| Compound | Space group | System | Theory | V/N [Å3/atom] | expt. |
|---|---|---|---|---|---|
| D019 Al3Y | - | - | DFT (PBEsol) | 19.2 | - |
| B2 YRh | Pm-3m | at 8 GPa | DFT-LDA | 17.9 | YRh (Pm-3m) at ambient pressure: volume 19.77 Å³/atom (diffraction) |
| Co3Pt2Fe3 | #115 | - | DFT (PBE) | 12.6 | - |
| Cu3Rh | #65 | +0.75% biaxial strain in the (001) plane | DFT (PBE) | 12.7 | - |
| orthorhombic PtGe | - | +2.25% biaxial strain in the (001) plane | DFT-LDA | 16.1 | unstrained PtGe (Pnma): volume 16.14 Å³/atom (diffraction) |
| NbTiSi4 | Amm2 | - | DFT-LDA | 14.0 | - |
| SnPb | #166 | +1.5% biaxial strain in the (10-10) plane | MACE-MPA-0 (machine-learned potential) | 30.2 | - |
| body-centered cubic W | - | -1.5% biaxial strain in the (001) plane | rVV10 | 16.1 | unstrained W (Im-3m): volume 15.85 Å³/atom (298 K, diffraction) |
| wurtzite CdO | #186 | - | PBE+D3 | 16.7 | CdO (Fm-3m): volume 12.95 Å³/atom (diffraction) |
| VHf2N3 | #164 | - | r2SCAN meta-GGA | 10.7 | - |
| NbAlSr3O7 | #107 | - | DFT (PBEsol) | 13.0 | - |
| Bi4PbSrO8 | #38 | - | MACE-MPA-0 (machine-learned potential) | 17.5 | - |
| AgPt2ScO4 | Immm | - | DFT (PBEsol) | 12.0 | - |
| Ge3Ta5C5Sn3 | #156 | at 8 GPa | rev-vdW-DF2 | 16.6 | - |
| WHfC | #156 | - | PET-OMat-S (machine-learned potential) | 14.2 | - |
| ordered Mg0.75Zn0.25S | #221 | - | PET-OMat-S (machine-learned potential) | 17.6 | - |
| SnGeP2 | I-42d | - | PET-OMAD-S (machine-learned potential) | 22.0 | - |
| InGa3As2Sb2 | Pm | -2% biaxial strain in the (001) plane | PET-OMat-S (machine-learned potential) | 27.7 | - |
| zinc-blende Si0.5Ge0.5 | - | - | DFT-LDA | 20.6 | - |
| SnTiSrBaO6 | #216 | - | rigid-ion Morse (force field) | 13.1 | - |
| 15R-SiC | R3m | - | Tersoff (force field) | 10.1 | SiC (P3m1): volume 10.35 Å³/atom (diffraction) |
| Sn4Se3Te | R-3m | - | DFT (PBEsol) | 27.5 | - |
| Ta2NbCo9 | P-3m1 | at 5 GPa | SevenNet-0 (machine-learned potential) | 11.8 | - |
| rock-salt SrSe | #225 | - | DFT (PBEsol) | 29.9 | volume 30.23 Å³/atom (diffraction) |
| Ba4As3 | #220 | - | DFT (PBEsol) | 34.3 | - |
| V3NbTa4C4 | #6 | - | MACE-MPA-0 (machine-learned potential) | 12.9 | - |
| ZnCdSSe | #156 | - | r2SCAN meta-GGA | 24.0 | - |
| Ta2CaSrO6 | #121 | -1.5% biaxial strain in the (110) plane | MACE-MPA-0 (machine-learned potential) | 12.7 | - |
| Al4Ni2Mo3 | #21 | - | EAM (force field) | 16.1 | - |
| IrRu3 | #164 | - | DFT (PBEsol) | 13.5 | - |
| ordered Ge0.9Si0.1 | #119 | - | r2SCAN meta-GGA | 22.6 | - |
| AlAuLu2Se5 | #156 | at 0.5 GPa | rev-vdW-DF2 | 23.5 | - |